When ThAs2 (P4/nmm) is measured, the volume is 23.86 Å³/atom (diffraction). Within r²SCAN, tetragonal thorium diarsenide is found to have a volume of 24.2 Å³/atom. Ba₃Sr₂F₁₀ (space group R-3m) was studied in PBEsol, where its density equals 4.80 g/cm³. KNaZrF6 (space group P312) was studied in PBE, where its volume equals 16.8 Å³/atom. Within r2SCAN+rVV10, Be₂ScAlTe₅ (space group P3m1) is found to have an energy of formation of -0.68 eV/atom. Within r2SCAN+U, CsTlMo2F6 (space group C2) is found to have a volume of 19.2 Å³/atom. Within r²SCAN, Rb2LiUH6 (space group Fm-3m) is found to have a density of 4.03 g/cm³, an energy above competing phases of 240 meV/atom and a cohesive energy of 2.40 eV/atom. Within r2SCAN+rVV10, Rb₂HfO₃ (space group Cmcm) is found to have a net moment of 0.00 μB/atom. Within PBE0, HeSiO₂ (space group Ima2) is found to have an energy of formation of -2.19 eV/atom. Within PBE, Li₂IrAl (space group F-43m) is found to have a volume of 13.4 Å³/atom. LiAg2NiSbO5 (space group C2/m) was studied in r2SCAN+U, where its volume equals 12.7 Å³/atom. Within r²SCAN, RbScSiO₄ (space group P6₃) is found to have an energy of formation of -3.10 eV/atom. Within PBE, Rb2LaUSe4 (space group P2/m) is found to have a largest atomic moment of 2.55 μB, a magnetisation of 0.13 T, a size of the spin polarisation at Fermi level of 100 % and a lead of parallel spins over the best other order of 1 meV per magnetic atom.